Calculated properties

- orthorhombic SbF₃ in #40, under 1 GPa pressure: HSE06+D3 wavenumber of the lowest-lying optical phonon at the Brillouin zone centre (negative if imaginary) 74.05 cm-1
- tetragonal ordered MnIn₀.₅Al₀.₅ in #123: r2SCAN (remark: doubtful) formation enthalpy -0.12 eV atom⁻¹
- tetragonal K₂PtCl₄ in #123: PET-OMAD-S (machine-learned potential) arithmetic mean of the Voigt and Reuss shear moduli 8.69 GPa, VRH-averaged elastic modulus E 21.51 GPa, second-order elastic constant C11 29.95 GPa, second-order elastic constant C12 5.67 GPa, second-order elastic constant C13 6.68 GPa, second-order elastic constant C33 24.89 GPa
- tetragonal ordered InP₀.₅As₀.₅ in #115: PBEsol (remark: doubtful: the gap is so narrow that the bands may be crossed or inverted) calculated band-gap energy 0.05 eV
- tetragonal KCsLi₂S₂ in #99: mBEEF hole eff. mass (directional harmonic avg.) 1.259 m_e
- trigonal Be₂Cd₄SeTe₅ in #156: PET-OMat-S (machine-learned potential) formation enthalpy -0.40 eV atom⁻¹
- WC-type NbN in P-6m2, -2% uniaxial strain along [11-20]: r2SCAN+D3(BJ) atomic volume 10.6 Å3/atom; vs observed: unstrained NbN (P-6m2): volume 10.44 Å³/atom (diffraction)
- Rh3Sn in I4/mmm, -3% biaxial strain in the (100) plane, other dimensions held: r2SCAN mean distance to the closest neighbouring atom 2.669 angstrom, shortest Sn–neighbor distance in the first coordination shell 2.667 angstrom, maximum distance from Sn to its first-shell neighbors 2.779 angstrom